Simulation summary

When monoclinic MgZn3W4O16 in P2 is calculated with r2SCAN+D3(BJ)-ATM, the ⟨ε∞⟩ is 4.697 and the directionally averaged long-wavelength refractive index is 2.167.

When orthorhombic Ta2NbWCu2 in Cmmm is calculated with HSE06, the average volume per atom is 16 Å³ per atom.

We ran r2SCAN on tetragonal CsZn4BiAs2 in P4/mmm (at a pressure of 2 GPa) and found that its average volume per atom is 24 Å³ per atom.

When tetragonal Cs2SnCl2I2 in I4/mmm (-0.8% (100) biaxial strain) is calculated with HSE06, the calculated direct gap Eg,dir is 2.121 eV, the E_strained − E_unstrained is 0.535 meV/atom and the average of the two in-plane principal stresses (tension taken as positive) is -0.251 GPa. As measured, unstrained Cs2SnCl2I2 (I4/mmm) has a band gap of 2.62 eV.

We ran BLYP+D3(BJ) on rhombohedral MgSiO3 (magnesium metasilicate) in R3c (at a pressure of 6 GPa) and found that its calculated VBM–CBM gap is 6.1 eV. In the lab, MgSiO3 (enstatite, Pbca) at ambient pressure shows a band gap of 8.8 eV (300 K, normal-incidence specular reflectance).

When orthorhombic Mn3Sn2Al in Cmmm is calculated with PBEsol+SOC (remark: not the ground state), the net magnetization is 1.6 Bohr magnetons per atom.

When CrGa2O4 in P-3m1 is calculated with r2SCAN+rVV10, the average volume per atom is 11 Å³ per atom.

When tetragonal KNa2PO4 in I-42m is calculated with r2SCAN, the electron effective mass m* is 0.50 m₀.

When MgIn2SnO6 in P-3m1 is calculated with r2SCAN+D3(BJ), the average volume per atom is 13 Å³ per atom.

When orthorhombic AlB2PAs2 in Imm2 (uniaxially strained by +2% along [010]) is calculated with WC, the calculated direct gap Eg,dir is 1.063 eV.

When orthorhombic NiIr3Co4 in C222 is calculated with RPA@PBEsol (remark: doubtful: it includes the strain energy of another functional's geometry), the formation energy from the elements is 0.0 eV atom⁻¹.

We ran HSE06 on tetragonal Gd3ZrO in P-4m2 and found that its net magnetization is 0.0 Bohr magnetons per atom.

We ran mBJ on orthorhombic SrB2Te4 in Cccm and found that its electron effective mass m* is 0.42 m₀.

We ran PET-OMat-S (machine-learned potential) on PdAuIn2 in P-3m1 (+1.5% biaxial strain in the (0001) plane) and found that its average volume per atom is 23 Å³ per atom.

When cubic MgNiCuZn in F-43m (at a pressure of 5 GPa) is calculated with SCAN, the calculated VBM–CBM gap is 0.0 eV.

When triclinic HfZrTiTe3S3 in P1 is calculated with rVV10, the formation energy from the elements is -1.2 eV atom⁻¹.

When tetragonal CaMg2Ag2 in I4/mmm (+2% biaxial strain in (100), no Poisson relaxation) is calculated with PBEsol, the electronic DOS in a window of about ±0.2 eV centered on the Fermi energy is 0.497 states/eV per atom, the E_strained − E_unstrained is 6.149 meV/atom and the average of the two in-plane principal stresses (tension taken as positive) is 2.046 GPa.

When rhombohedral RhPdO2 in R-3m (uniaxially strained by -3% along [11-20]) is calculated with PBEsol+DMFT, the largest local d moment surviving at long times in the paramagnet is 0.095 Bohr magnetons, the maximum equal-time d-shell moment is 1.033 Bohr magnetons and the quasi-particle mass in units of the bare band mass is 1.274.

We ran AM05 on rhombohedral ordered CSi1.5Ge2.5 in R3m and found that its calculated VBM–CBM gap is 0.0 eV.

When orthorhombic La2Ir2Ni in Immm (+1.5% (001) biaxial strain) is calculated with r2SCAN, the lowest optical phonon frequency at Γ (imaginary shown as negative) is 62.76 1/cm.

When cubic ordered SrS0.75Se0.25 in Pm-3m is calculated with LDA, the electron effective mass m* is 0.38 m₀.

We ran rVV10 on tetragonal AgF (argentous fluoride) in I4/mmm and found that its average volume per atom is 16 Å³ per atom. In experiments on AgF (Fm-3m), the volume is 14.89 Å³/atom (diffraction).

We ran PBEsol on trigonal Cu3Ir4Pb2 in P-3m1 (remark: without LO-TO splitting) and found that its maximum zone-center phonon frequency (no LO-TO splitting) is 207 1/cm.

We ran r2SCAN on tetragonal CsRbH2Br4 in I422 and found that its lowest optical phonon frequency at Γ (imaginary shown as negative) is 27.02 1/cm, its ⟨ε∞⟩ is 2.663, its directionally averaged long-wavelength refractive index is 1.632 and its signed birefringence (nε − nω) is -0.146.